[PBEsol] TiMnO3-II, -1.6% biaxial strain in the (0001) plane: largest spin moment on one atom = 3.983 μB, energy relative to the unstrained cell = 5.144 meV/atom, mean in-plane stress, positive in tension = -4.607 GPa [lab value: unstrained TiMnO3 (R3c): ordered moment = 3.9 μB (for Mn, 2 K, neutron diffraction)]
[r²SCAN] Mg3MnO4 [#65] (remark: not the ground state): largest spin moment on one atom = 4.357 μB
[PBE0] RbCrSnSe4 [#1]: largest spin moment on one atom = 3.144 μB
[mTASK] Cu2CoCl4 [#121]: largest spin moment on one atom = 2.644 μB
[PBEsol+U] Ba2Fe2O5 [P4/mmm], spins parallel: largest spin moment on one atom = 3.693 μB [lab value: BaFeO2.5 (monoclinic vacancy-ordered perovskite, P21/c): ordered moment = 4.2 μB (for Fe, 300 K, neutron powder diffraction)]
[r²SCAN] WNi7 [#225] (remark: doubtful): largest spin moment on one atom = 0.874 μB
[r2SCAN0] BaFeS2O8 [#164], +1.5% uniaxial strain along [0001], other dimensions held: largest spin moment on one atom = 3.683 μB
[PBEsol+SOC] ErLi2Au3 [P4/mmm] (remark: not the ground state): largest spin moment on one atom = 2.291 μB, largest orbital moment on one atom, in size = 3.306 μB